Fe6CuSn4 (space group R-3m), at 5 GPa by DFT (PBEsol) → ΔV/V<sub>0</sub> -3.504 %
SrVO<sub>3</sub> (space group Pm-3m, no. 221), on the lattice of SrMoO3 by DFT (PBE) → density of states N(E) averaged over approximately E<sub>F</sub> ± 0.2 eV 0.409 states/eV per atom, spin polarization near E<sub>F</sub> 33.12 %, largest atomic spin magnetic moment 0.492 μB
Ga<sub>2</sub>B<sub>2</sub>N<sub>3</sub>As (space group Pmm2, no. 25) by rVV10 → formation energy 0.05 eV per atom
bcc Ti by rSCAN → atomic volume 17.1 Å3/atom; vs expt.: volume 17.68 Å³/atom (298 K, diffraction)
Gd<sub>3</sub>CoNi (space group C2/m, no. 12) by PBE+U → a 13.35 Å, lattice parameter b 3.794 Å, c lattice constant 9.656 Å, conventional unit cell angle β 108.5 deg; vs expt.: a = 13.4, b = 3.81, c = 9.537 Å (powder X-ray diffraction, on the paper's own axes)
CuZnAlP<sub>2</sub> (space group Pmmm, no. 47), on the lattice of CuZnAlAs2 by DFT (PBE) → electronic DOS g(E<sub>F</sub>) 0.471 states/eV per atom
BaNi2GaSi (space group I4mm) by DFT-LDA → density of states N(E) averaged over approximately E<sub>F</sub> ± 0.2 eV 0.491 states/eV per atom
BaSiO<sub>3</sub> (space group Amm2, no. 38) by rigid-ion Morse (force field) → lowest optical phonon frequency at Γ (imaginary shown as negative) 139.3 1/cm
GeSiO4 (space group P-6m2) by DFT (PBEsol) (remark: doubtful) → a 5.474 Å, c lattice constant 8.938 Å
Co<sub>2</sub>PdFe (space group P2<sub>1</sub>/m, no. 11), -2.25% biaxial strain in the (001) plane by DFT (PBEsol) → net magnetic moment μ 1.56 Bohr magnetons per atom
ScYO3 (space group Cm) by DFT (PBEsol) (remark: without LO-TO splitting) → highest-frequency Γ mode without LO–TO splitting 655 1/cm
AgBiO<sub>2</sub> (space group P4mm, no. 99) by DFT (PBEsol) → lowest optical phonon frequency at Γ (imaginary shown as negative) 93.70 1/cm
YAuTi<sub>2</sub>O<sub>6</sub> (space group Pmn2<sub>1</sub>, no. 31) by LDA+U → computed energy gap 1.23 eV
GeBiSbTe₄, isolated sheet, +1% biaxial strain in its plane by DFT (PBEsol) → mean nearest-neighbour distance 2.980 Å, thickness between the outermost atoms 10.93 Å, minimum distance from Ge to its nearest neighbors 2.820 Å, longest Ge–X distance (X = first-shell neighbor) 2.820 Å
ZrGe<sub>2</sub>SiO<sub>8</sub> (space group Cmmm, no. 65), -0.8% biaxial strain in the (001) plane by rigid-ion Morse (force field) → energy relative to the unstrained structure 2.134 meV per atom, direction-averaged in-plane stress σ<sub>ip</sub> (positive for tension) -4.351 GPa
Mo10Ge3Si3 (space group Fmm2) by DFT (PBE) → longest Ge–X distance (X = first-shell neighbor) 2.849 Å
diamond-cubic Ge (space group Fd-3m) by GFN1-xTB (tight binding) → empirical-model Hv 4.941 GPa, isotropic aggregate V<sub>P</sub> 4.780 km s⁻¹, transverse acoustic velocity v<sub>T</sub> in polycrystalline form 2.572 km s⁻¹, Debye temperature from elastic constants 294.8 K; vs expt.: Knoop hardness 780 kgf/mm² (diamond, 300 K), longitudinal speed of sound 5400 m/s, transverse speed of sound 3.26 km/s, Debye temperature 373 K (calorimetric)
TaNbC<sub>2</sub> (space group P4/mmm, no. 123) by DFT (r2SCAN) → formation energy -0.71 eV per atom
Sn<sub>2</sub>GeSiO<sub>8</sub> (space group C2, no. 5), -0.75% biaxial strain in the (100) plane by HSE06@PBE → computed energy gap 4.42 eV
Ta<sub>2</sub>S<sub>5</sub> (space group Cmmm, no. 65) by PET-OMAD-S (machine-learned potential) → atomic volume 23.9 Å3/atom
HgSO<sub>4</sub> (space group F-43m, no. 216) by PBE+SOC → computed minimum direct energy gap 1.968 eV
MgCd2CoO4 (space group R3m) by DFT (PBEsol) (remark: not the ground state) → formation energy -1.28 eV per atom
Eu<sub>2</sub>Ag<sub>12</sub>As<sub>7</sub> (space group P-6, no. 174) by PBE+U → formation energy -0.15 eV per atom
Sc5YN6 (space group C2/m), +1% uniaxial strain along [100] by PET-OMat-S (machine-learned potential) → atomic volume 12.2 Å3/atom